- tetragonal Al2Ru (space group I4/mmm, tetragonal), +0.5% biaxial strain in the (001) plane: optB88-vdW lowest zone-centre optic mode frequency (negative when imaginary) 233.8 cm⁻¹
- trigonal SnSi3 (space group P3m1, trigonal): DFT (LDA) lowest zone-centre optic mode frequency (negative when imaginary) 66.10 cm⁻¹
- Ag3CuNi2Sn2 (space group Pm): PET-OMat-S (machine-learned potential) lowest zone-centre optic mode frequency (negative when imaginary) 42.29 cm⁻¹
- tetragonal TlSe (space group I4/mcm): DFT-r2SCAN lowest zone-centre optic mode frequency (negative when imaginary) 11.86 cm⁻¹
- trigonal Nb2ZrTi3N6 (space group P3m1, trigonal): PET-OMat-S (machine-learned potential) lowest zone-centre optic mode frequency (negative when imaginary) 92.14 cm⁻¹
- trigonal AlGaN2 (space group P3m1, trigonal), -1% biaxial strain in the (11-20) plane: DFT-PBEsol lowest zone-centre optic mode frequency (negative when imaginary) 179.6 cm⁻¹, mean clamped-ion dielectric constant 5.084, polarization-averaged long-wavelength refractive index 2.255 [measured: Al0.5Ga0.5N (alloy, P63mc): electronic permittivity = 4.4 (film, in the basal plane, infrared ellipsometry)]
- K2TaVO6 (space group P4/mmm), on the lattice of K2TaNbO6: DFT-PBE lowest zone-centre optic mode frequency (negative when imaginary) -591.3 cm⁻¹
- hexagonal SnNbS4 (space group P-6m2, hexagonal): optB88-vdW lowest zone-centre optic mode frequency (negative when imaginary) -58.60 cm⁻¹
- hexagonal InP (indium(III) phosphide) (space group P63mc, hexagonal), at 10 GPa: DFT (LDA) lowest zone-centre optic mode frequency (negative when imaginary) 31.98 cm⁻¹
- Ga5AlP6 (space group C222): DFT-PBEsol lowest zone-centre optic mode frequency (negative when imaginary) 95.51 cm⁻¹, mean clamped-ion dielectric constant 10.23, polarization-averaged long-wavelength refractive index 3.198
- C (space group Fd-3m), +3% biaxial strain in the (001) plane: GFN1-xTB (tight binding) lowest zone-centre optic mode frequency (negative when imaginary) 1254 cm⁻¹
- YAl3O6 (space group R-3): MACE-MPA-0+D3(BJ) (machine-learned potential) lowest zone-centre optic mode frequency (negative when imaginary) 149.5 cm⁻¹